TiSTe [#166]
functional: PBEsol+DMFT
calculated bandgap energy: 0.00 eV

LiCdPSe4 [I-4], (100) surface, 15.4 Å film
functional: MGGAC
ionization potential (IP): 6.55 eV

Cr2GaC MAX phase [P63/mmc], Y substituting for Cr, 1 in 16
functional: PBEsol
remark: doubtful
electronic density of states near the Fermi level (within about 0.4 eV): 0.822 states/eV per atom
electron spin polarization in an energy window around E_F: 10.39 %
total spin moment m_s of the cell: 4.914 μ_B
maximum site-projected spin moment: 0.753 μ_B

cobalt monogermanide [#62], (100) face, 10.7 Å thick film
functional: r2SCAN
calculated bandgap energy: 0.00 eV
experiment: bulk CoGe (P213): band gap = 0 eV (metallic, no gap)

Hf₂TiS₄Se₂, nanosheet
functional: HSE06
ionization potential (IP): 6.34 eV

majindeite (Mg₂Mo₃O₈), Fe_Mg (4-fold site), substitution level 1/4
functional: PBEsol
total spin moment m_s of the cell: 4.041 μ_B

Ti₆PdIn [#200], v_Pd×, simulation box of 32 atoms
functional: r2SCAN
electronic density of states near the Fermi level (within about 0.4 eV): 1.231 states/eV per atom

CuCo₂As₂O₈ [#2], (001) face, 18.7 Å thick film
functional: PBEsol
γ_surf: 0.32 J m-2